| Formula | Symmetry | Case | measured | Theory | Remark | Result |
|---|---|---|---|---|---|---|
| LiCuO | Cmme, orthorhombic | - | - | GGA-PBE | - | a-axis lattice constant 5.682 angstrom; lattice parameter b 6.097 angstrom; c-axis lattice parameter 4.413 angstrom |
| Ge2SnSiO8 | P1, triclinic | - | - | GGA-PBE | - | mean bond length at the Sn site for 4-fold coordination 1.963 angstrom |
| α-SnSe | Pnma, orthorhombic | two-dimensional crystal, 2-layer | - | rev-vdW-DF2 | - | average nearest-neighbor distance ⟨dNN⟩ 2.746 angstrom; thickness between the outermost atoms 8.742 angstrom; mean interlayer d-spacing 5.816 angstrom |
| Ru2IrAg | Pmmm | Pd substituting for Ru, 25% Pd | - | WC | - | density of electronic states g(E) within roughly 0.4 eV on either side of the Fermi level 1.133 states/eV per atom |
| CdZn4Se5 | Cm | neutral Se vacancy (site 4 of 5), 30-atom cell | Cd0.2Zn0.8Se (alloy, zincblende, F-43m): band gap = 2.37 eV (film, 300 K, spectroscopic ellipsometry) | HSE06@PBE | - | calculated max. energy gap near EF 1.913 eV; calculated occupied-unoccupied gap 1.913 eV |
| LuAuSn | F-43m, cubic | (110) surface plane, 4.7 Å thick layer | - | PET-OMAD-S (machine-learned potential) | - | surface energy per unit area 1.18 J m-2 |
| TaW | Imma | (010) surface, 4.6 Å film | - | GGA-PBE | - | average nearest-neighbor distance ⟨dNN⟩ 2.650 angstrom; film thickness t from the outermost nuclear positions 2.325 angstrom; shortest nearest-neighbor distance 2.650 angstrom |
| rock-salt ZrN | - | (001) surface plane, 6.8 Å thick layer | ZrN (Fm-3m): work function = 3.9 eV | LDA | - | WF 2.58 eV |
| L12 PdPt3 | - | - | - | GGA-PBE | - | compression modulus 226 GPa |
| ZrRe2 | P63/mmc | - | band gap = 0 eV (a metal, no gap) | AM05 | - | calculated energy gap 0.00 eV |
| TaMoSe3Te | P3m1, trigonal | neutral Se interstitial (Se_i), 24-atom simulation cell, with respect to the elemental phases | - | rVV10 | - | formation enthalpy 2.31 eV |
| Al2NP | P3m1, trigonal | (11-20) surface plane, 10.5 Å thick layer | - | r²SCAN | - | EA 3.85 eV |
| Se | P3_121, trigonal | neutral O at an interstitial site (O_i), supercell size: 27 atoms | undoped Se (hexagonal, P3121): band gap = 1.75 eV (approximate value, optical) | HSE | - | calculated max. energy gap near EF 1.117 eV; calculated occupied-unoccupied gap 1.117 eV |
| Sn4As3P | Pm-3m, cubic | - | - | PET-OMAD-S (machine-learned potential) | - | cell volume per atom 22.7 Å^3/atom |
| BP | P-6m2 | sheet, 1 layer | - | r²SCAN | - | E_vac − E_VBM 5.27 eV |
| MgZn3O4 | Amm2 | (010) surface, 3.9 Å film | - | AM05 | - | WF 4.92 eV |
| Ti9Se2 | Pbam | (010) surface, 15.3 Å film | - | SevenNet-0 (machine-learned potential) | - | surface energy per unit area 1.23 J m-2 |
| Rb2CaH4 | I4/mmm, tetragonal | (001) surface plane, 14.6 Å thick layer | - | PET-MAD-S 1.6 (machine-learned potential) | - | surface energy per unit area 0.18 J m-2 |
| 1T-TiSe2 | P-3m1, trigonal | - | - | PBE+rVV10L | - | density of electronic states g(E) within roughly 0.2 eV on either side of the Fermi level 0.310 states/eV per atom; average Fermi velocity 3.868 10⁵ m/s |
| BaSr2Ti3O9 | P-3m1, trigonal | - | - | r²SCAN | - | hole conductivity effective mass (directional harmonic mean) 1.167 m_0 |
| HfSn2Se6 | - | two-dimensional crystal | - | GGA-PBEsol | - | a-axis lattice constant 3.769 angstrom; lattice parameter b 19.75 angstrom; average nearest-neighbor distance ⟨dNN⟩ 2.684 angstrom; thickness between the outermost atoms 3.189 angstrom; mean bond length at the Se site for 3-fold coordination 2.698 angstrom |
| ZrTa3C4 | P2_1/m, monoclinic | (010) surface plane, 4.8 Å thick layer | - | r²SCAN | - | density of electronic states g(E) within roughly 0.2 eV on either side of the Fermi level 0.490 states/eV per atom |
| AgAlSeS | I2_12_12_1, orthorhombic | - | - | MACE-MPA-0 (machine-learned potential) | - | formation energy from the elements -0.69 eV atom⁻¹ |
| ScSbTe3 | P2/m | - | - | PBE+D3(BJ) | - | cell volume per atom 30.2 Å^3/atom |
| nickeline (NiAs) | - | (11-20) surface plane, 3.6 Å thick layer | - | GGA-PBEsol | - | surface energy per unit area 0.81 J m-2 |
| Pt2Si | P31m, trigonal | neutral antisite Si on the Pt sublattice (Si_Pt) (4-fold site), 27-atom supercell, Pt-rich conditions | - | GGA-PBE | doubtful: it includes the strain energy of another functional's geometry | formation enthalpy 4.13 eV |
| KInS2 | R-3m | (11-20) surface, 3.9 Å film | - | GGA-PBE | - | E_vac − E_VBM 5.33 eV |
| GaAlSbAs | R3m | (11-20) surface, 8.3 Å film | - | HSEsol | - | E_vac − E_VBM 5.34 eV |
| Mo4Se3Te5 | Pm, monoclinic | Mo-site In (In_Mo) (site 4 of 4), 25% In doping | - | GGA-PBE | - | density of electronic states g(E) within roughly 0.4 eV on either side of the Fermi level 0.490 states/eV per atom |
| LuScY2O6 | Cm | - | - | r2SCAN+D3(BJ) | - | orientationally averaged electronic relative permittivity εr,∞ 3.937; static refractive index n(0) averaged over directions 1.984 |
| TiSe | - | (100) film, about 10 Å thick, with S for the outermost Se | - | MS2 | - | calculated energy gap 0.00 eV |
| Bi2O2Se | I4/mmm, tetragonal | (101) surface plane, 7.5 Å thick layer | - | GGA-PBE | - | average nearest-neighbor distance ⟨dNN⟩ 2.326 angstrom; film thickness t from the outermost nuclear positions 5.867 angstrom; shortest nearest-neighbor distance 2.170 angstrom |